DFT results

cubic RbPbCl3; WC; volume per atom: 35.9 Å3/atom
Ba3 Br2 Si1 (space group Immm, orthorhombic); PBEsol; volume per atom: 37.0 Å3/atom
Co1 Ni1 Sb4 V2 (space group P312, trigonal); PET-OMat-S (machine-learned potential) (remark: doubtful: it relaxed to a cell whose proportions differ from the given one's by over 8%); volume per atom: 18.4 Å3/atom
S2 Zr1 (space group R-3m, rhombohedral); r2SCAN+rVV10; volume per atom: 23.1 Å3/atom
Ca1 O8 P4 Sr1 (space group Cm, monoclinic); MACE-MPA-0+D3(BJ) (machine-learned potential); volume per atom: 16.1 Å3/atom
BiGaO3 (space group P4mm); rev-vdW-DF2; volume per atom: 13.1 Å3/atom
B19 VPt, at p = 10 GPa; MEAM (force field); volume per atom: 13.5 Å3/atom; vs experimental value: VPt (P4/mmm) at ambient pressure: volume 14.08 Å³/atom (diffraction)
S4 Se6 Sn4 Zr1 (space group P3m1, trigonal); rev-vdW-DF2; volume per atom: 24.8 Å3/atom